{"compound": "IrVO₄", "space_group": "No. 63", "method": "r²SCAN", "V/N [A^3/atom]": 12.3}
{"compound": "Fe₇As", "space_group": "No. 139", "method": "r²SCAN", "V/N [A^3/atom]": 12.2}
{"compound": "Cr₂CCl₂", "space_group": "No. 166", "method": "r²SCAN", "V/N [A^3/atom]": 15.4}
{"compound": "Cs₂AgAs₂O₇", "space_group": "No. 8", "method": "r²SCAN", "V/N [A^3/atom]": 19.8}
{"compound": "NaMnWBr₆", "space_group": "No. 149", "method": "r2SCAN+U", "V/N [A^3/atom]": 29.1}
{"compound": "PbMnCl6", "space_group": "R-3", "method": "r2SCAN+U", "V/N [A^3/atom]": 25.3}
{"compound": "Ba2Fe4AsP3", "space_group": "Amm2", "method": "r²SCAN", "V/N [A^3/atom]": 19.9}
{"compound": "TiNbO₄", "space_group": "No. 109", "method": "r2SCAN+U", "V/N [A^3/atom]": 11.4}
{"compound": "rock-salt LiBr", "space_group": "Fm-3m", "measured": "volume 20.81 Å³/atom (diffraction)", "method": "GGA-PBE", "V/N [A^3/atom]": 20.9}
{"compound": "tetragonal barium tungstate", "method": "PBE0", "V/N [A^3/atom]": 16.9}
{"compound": "FeCoOsGe", "space_group": "F-43m", "method": "r²SCAN", "V/N [A^3/atom]": 12.7}
{"compound": "PdGa₂I₈", "space_group": "No. 12", "measured": "volume 39.67 Å³/atom (diffraction)", "method": "rev-vdW-DF2", "V/N [A^3/atom]": 38.9}
{"compound": "ScNbO₄ (scandium niobate)", "space_group": "No. 125", "method": "r²SCAN", "V/N [A^3/atom]": 10.8}
{"compound": "NaLi4Cu3O12", "space_group": "C2/m", "method": "r²SCAN", "V/N [A^3/atom]": 9.7}
{"compound": "KMgP", "space_group": "P213", "method": "r2SCANh", "V/N [A^3/atom]": 27.5}
{"compound": "HfAuAl", "space_group": "No. 187", "method": "r²SCAN", "V/N [A^3/atom]": 18.2}
{"compound": "LaCuAs", "space_group": "No. 143", "system": "no spin", "method": "r²SCAN", "V/N [A^3/atom]": 24.0}
{"compound": "Co₅Al₄Si₂", "space_group": "No. 71", "method": "r²SCAN", "V/N [A^3/atom]": 11.6}
{"compound": "TaNi", "space_group": "Pm-3m", "method": "r²SCAN", "V/N [A^3/atom]": 14.3}
{"compound": "MgFe₃B₈O₁₆", "space_group": "No. 3", "method": "r2SCAN+U", "V/N [A^3/atom]": 8.1}
{"compound": "Ba2LaPaO6", "space_group": "Fm-3m", "method": "HSE", "V/N [A^3/atom]": 18.4}
{"compound": "LaSeF (lanthanum fluoride selenide)", "space_group": "No. 194", "method": "r2SCAN+D4", "V/N [A^3/atom]": 21.1}
{"compound": "LiMn2N3", "space_group": "Cmc21", "method": "r²SCAN", "V/N [A^3/atom]": 10.8}
{"compound": "Li₄NdPt₂", "space_group": "No. 136", "method": "GGA-PBEsol", "V/N [A^3/atom]": 16.9}
{"compound": "MnAgAs", "space_group": "No. 186", "method": "r²SCAN", "V/N [A^3/atom]": 18.6}
{"compound": "ZnWO₄ (zinc tungstate)", "space_group": "No. 181", "measured": "ZnWO4 (P2/c): volume 11.03 Å³/atom (diffraction)", "method": "GGA-PBE", "V/N [A^3/atom]": 21.6}
{"compound": "KCrSn₂O₆", "space_group": "No. 10", "method": "r2SCAN+U", "V/N [A^3/atom]": 15.6}
{"compound": "KVMo₂O₈", "space_group": "No. 164", "method": "r2SCAN+rVV10", "V/N [A^3/atom]": 15.8}
{"compound": "Mn4Ni2RuPd", "space_group": "I4/mmm", "method": "r²SCAN", "V/N [A^3/atom]": 13.0}
{"compound": "VSbO₄ (vanadium antimonate)", "space_group": "No. 113", "method": "r2SCAN+U", "V/N [A^3/atom]": 11.0}
{"compound": "Hg₂Mo₂O₇", "space_group": "No. 2", "method": "r2SCANh", "V/N [A^3/atom]": 15.1}
{"compound": "Cu2HgPdO4", "space_group": "C2", "method": "r²SCAN", "V/N [A^3/atom]": 12.6}